Task: estimate the DFT (LDA) result for Ta2GaAl (Pmmm, no. 47) (-0.75% biaxial strain parallel to (001)).
Answer: near-Fermi-level density of states (DOS, window half-width ≈ 0.2 eV) 0.394 states/eV per atom and average Fermi velocity 5.693 10⁵ m/s

Q: What does MACE-MPA-0+D3(BJ) (machine-learned potential) give for WMoSe2Te2 (P-6m2, no. 187) (-0.5% biaxial strain parallel to (0001))?
A: The E(ε) − E(0) is 0.531 meV/atom and the average in-plane normal stress (+ tensile, − compressive) is -0.755 GPa.

Q: What does DFT (r2SCAN) give for ZrTa2C3 (P-3m1, no. 164) (uniaxially strained by +1.6% along [0001]) (remark: without LO-TO splitting)?
A: The maximum zone-center phonon frequency (no LO-TO splitting) is 649 1/cm.

Q: What does WC give for Ga2PAs (P-4m2, no. 115)?
A: The directional harmonic mean hole mass ⟨1/m_h*⟩⁻¹ is 0.137 m₀.

Task: estimate the DFT-PBEsol result for Cs4MnNi3F12 (R-3m).
Answer: maximum site-projected spin moment 4.473 μB

Q: What does DFT-PBEsol give for InGaAl2S6 (P-3m1)?
A: The computed minimum direct energy gap is 1.010 eV.

Q: What does DFT-PBEsol give for Mo6Co7 (R-3m, no. 166) (ε_biax = +1.6% in the (0001) plane, all other strains zero)?
A: The magnetization M is 0.1 μ_B/atom.

Q: What does MACE-MPA-0 (machine-learned potential) give for MnTe (P63/mmc)?
A: The volume per atom is 24 Å^3/atom.
Experiment gives MnTe (Fm-3m) a volume of 26.73 Å³/atom (diffraction).

Task: estimate the PW91 result for AlN (P63/mmc, no. 194) (starting from the NiAs-type structure).
Answer: isotropic aggregate V_S 6.678 km/s and Θ_D (elastic) 1072 K
Experiment gives AlN (P63mc) a transverse speed of sound of 6.27 km/s (ceramic, density 3.23 g/cm3) and a Debye temperature of 1150 K (298 K).

Task: estimate the DFT-PBE result for LiC (Immm, no. 71) (ε_biax = +2% in the (001) plane, all other strains zero).
Answer: mean nearest-neighbour distance 1.747 angstrom, shortest center-to-vertex distance in the C coordination polyhedron 1.260 angstrom and largest C–ligand distance in the first coordination shell 1.260 angstrom

Task: estimate the HSEsol result for ideal beta-cristobalite GeO2.
Answer: computed energy band gap 4.6 eV
Experimentally, GeO2 (rutile, P42/mnm) has an optical gap of 5.35 eV (direct-allowed transition).

Task: estimate the DFT-PBE result for AuHgSn8 (C222, no. 21) (uniaxially strained by -1.6% along [100]) (remark: doubtful).
Answer: near-Fermi-level density of states (DOS, window half-width ≈ 0.2 eV) 0.365 states/eV per atom

Q: What does DFT (r2SCAN) give for RuCo2Si6 (Immm, no. 71)?
A: The near-Fermi-level density of states (DOS, window half-width ≈ 0.2 eV) is 0.414 states/eV per atom.

Task: estimate the DFT (r2SCAN) result for sarcopside-type Ni3P2O8 (P21/c, no. 14) (pressurized to 9 GPa) (remark: doubtful).
Answer: directional harmonic mean hole mass ⟨1/m_h*⟩⁻¹ 1.851 m₀

Task: estimate the PBE+D3(BJ) result for HfS3 (P21/m) (-1% uniaxial strain along [001]).
Answer: volume per atom 20 Å^3/atom

Q: What does DFT-PBEsol give for Cu2Mn2AsPb (P4mm)?
A: The volume per atom is 16 Å^3/atom.

Q: What does PET-OMAD-S (machine-learned potential) give for KNa2Cl3 (Immm, no. 71) (uniaxially strained by +2% along [100])?
A: The volume per atom is 25 Å^3/atom.

Q: What does PBE0@PBE give for chalcopyrite ZnSiAs2 (I-42d)?
A: The computed minimum direct energy gap is 2.398 eV.
When ZnSiAs2 (I-42d) is measured, the smallest direct gap is 2.12 eV (300 K, reflectance spectra).

Q: What does DFT (LDA) give for La2Co3Cu3 (Pmmm) (+1.2% biaxial strain in the (001) plane)?
A: The largest Co–ligand distance in the first coordination shell is 2.932 angstrom.

Task: estimate the PET-MAD-S 1.6+D3(BJ) (machine-learned potential) result for stannite Cu2CdSnSe4 (I-42m, no. 121) (uniaxially strained by +1% along [110]).
Answer: volume per atom 24 Å^3/atom
In the lab, unstrained Cu2CdSnSe4 (I-42m) shows a volume of 24.26 Å³/atom (diffraction).

Q: What does SevenNet-0 (machine-learned potential) give for TiMoCN (R3m, no. 160)?
A: The stiffness matrix element C44 is 69.96 GPa, the Poisson's ratio (Voigt–Reuss–Hill average) is 0.395, the v_L (polycrystal) is 6.929 km/s, the isotropic aggregate V_S is 2.882 km/s and the Θ_D (elastic) is 450.4 K.

Task: estimate the PBE0 result for InAlPAs (R3m, no. 160).
Answer: computed energy band gap 2.2 eV

Q: What does GW (G0W0 from PBE) give for anatase HfO2 (I41/amd)?
A: The computed minimum direct energy gap is 6.567 eV.
When HfO2 (phase not stated) is measured, the smallest direct gap is 5.9 eV.

Q: What does WC give for Sn2CSi5 (Cmm2, no. 35) (uniaxially strained by -1% along [100])?
A: The volume per atom is 20 Å^3/atom.